GaAl3N3P (Cm), (010) in-plane biaxial strain of +3% by DFT-PBEsol (remark: without LO-TO splitting) => highest-frequency Γ mode without LO–TO splitting 623 1/cm
Ca3Nb2O8 (C2/m) by r2SCAN+D3(BJ)-ATM (remark: without LO-TO splitting) => highest-frequency Γ mode without LO–TO splitting 889 1/cm
HgCd6SeTe6 (R3m) by DFT-PBEsol (remark: without LO-TO splitting) => highest-frequency Γ mode without LO–TO splitting 180 1/cm
ZnSn5 (Cmmm) by DFT-PBEsol (remark: without LO-TO splitting) => highest-frequency Γ mode without LO–TO splitting 130 1/cm
Nb3Mo5 (Im-3m) by PET-OMAD-S (machine-learned potential) (remark: without LO-TO splitting) => highest-frequency Γ mode without LO–TO splitting 254 1/cm
Zn4Te3O (P-43m) by rVV10 (remark: without LO-TO splitting) => highest-frequency Γ mode without LO–TO splitting 310 1/cm
RbCoF6 (R-3m), keeping the RbIrF6 lattice by DFT-r2SCAN (remark: without LO-TO splitting) => highest-frequency Γ mode without LO–TO splitting 671 1/cm
SrCaRh4Sn4 (Cmmm), -1.5% uniaxial strain along [001] by DFT-PBEsol (remark: without LO-TO splitting) => highest-frequency Γ mode without LO–TO splitting 238 1/cm
CdSnZn2Te4 (I-4), ε = +1.5% along [001], all other strain components zero by DFT-r2SCAN (remark: without LO-TO splitting) => highest-frequency Γ mode without LO–TO splitting 166 1/cm
ZrTeHCl (R3m) by SevenNet-0+D3(BJ) (machine-learned potential) (remark: without LO-TO splitting) => highest-frequency Γ mode without LO–TO splitting 1210 1/cm
GeSb2Te4 (R3m), (0001) in-plane biaxial strain of -2% by rVV10 (remark: without LO-TO splitting) => highest-frequency Γ mode without LO–TO splitting 180 1/cm [experimental value: GeSb2Te4 (alloy, R-3m): highest zone-centre phonon = 172.5 cm⁻¹ (film, Raman scattering at 633 nm)]
Cu2ZnSnS4 (P-42m) by PET-OMAD-S (machine-learned potential) (remark: without LO-TO splitting) => highest-frequency Γ mode without LO–TO splitting 319 1/cm [experimental value: Cu2ZnSnS4 (I-4): highest zone-centre phonon = 352 cm⁻¹ (single crystal, polarised Raman scattering)]
ordered Sn0.4Si0.6 (C2/m) by DFT-PBEsol (remark: without LO-TO splitting) => highest-frequency Γ mode without LO–TO splitting 479 1/cm
Sc2InY2N5 (I4mm) by PET-OMAD-S (machine-learned potential) (remark: without LO-TO splitting) => highest-frequency Γ mode without LO–TO splitting 634 1/cm
ordered Ga0.5Al0.5BSb2 (Pmm2) by DFT-PBEsol (remark: without LO-TO splitting) => highest-frequency Γ mode without LO–TO splitting 513 1/cm
CsNaCdTe2 (I-4m2) by DFT (LDA) (remark: without LO-TO splitting) => highest-frequency Γ mode without LO–TO splitting 218 1/cm
TiPdAu (I4mm) by PET-OMAD-S (machine-learned potential) (remark: without LO-TO splitting) => highest-frequency Γ mode without LO–TO splitting 216 1/cm
SrTa2O6 (C2/m), shear strain of +2.4% between the [100] and [010] directions by DFT-PBEsol (remark: without LO-TO splitting) => highest-frequency Γ mode without LO–TO splitting 843 1/cm
Cd4SnS5 (I4/mmm), P = 0.5 GPa by DFT-r2SCAN (remark: without LO-TO splitting) => highest-frequency Γ mode without LO–TO splitting 271 1/cm
BaB2SiTe6 (P1) by DFT-r2SCAN (remark: without LO-TO splitting) => highest-frequency Γ mode without LO–TO splitting 553 1/cm
InAlN2 (P3m1) by DFT-PBEsol (remark: without LO-TO splitting) => highest-frequency Γ mode without LO–TO splitting 707 1/cm
Ag3BiS4 (I-42m) by DFT-r2SCAN (remark: without LO-TO splitting) => highest-frequency Γ mode without LO–TO splitting 259 1/cm
YTiC (P4/nmm), keeping the YTiO lattice by MACE-MPA-0 (machine-learned potential) (remark: without LO-TO splitting) => highest-frequency Γ mode without LO–TO splitting 579 1/cm
Li3TaO4 (C2/m) by DFT-PBEsol (remark: without LO-TO splitting) => highest-frequency Γ mode without LO–TO splitting 744 1/cm